Simulation summary

PET-OMAD-S (machine-learned potential) run on hexagonal perovskite CsMgCl3, -3% (0001) biaxial strain finished: volume = 26.1 Å³/atom
PBE+U run on KAg3Mn4F12 in Amm2 finished: volume = 14.4 Å³/atom
GGA-PBE run on tetragonal ordered Ge0.5Si0.5C in P-4m2 finished: volume = 11.3 Å³/atom
GFN1-xTB (tight binding) run on AgCl in P63mc finished: volume = 27.7 Å³/atom [expt.: AgCl (Fm-3m): volume = 21.33 Å³/atom (diffraction)]
MACE-MPA-0 (machine-learned potential) run on tetragonal HfZr2S6 in I4/mmm finished: volume = 20.4 Å³/atom
GGA-PBEsol run on monoclinic Nb2TiVO8 in Cm, -1.6% (001) biaxial strain finished: volume = 12.3 Å³/atom
MACE-MPA-0 (machine-learned potential) run on monoclinic ordered ScTa0.5Nb0.5O4 in C2 finished: volume = 12.1 Å³/atom
GGA-PBEsol run on tetragonal Al3SbAs2 in I-4m2 finished: volume = 24.9 Å³/atom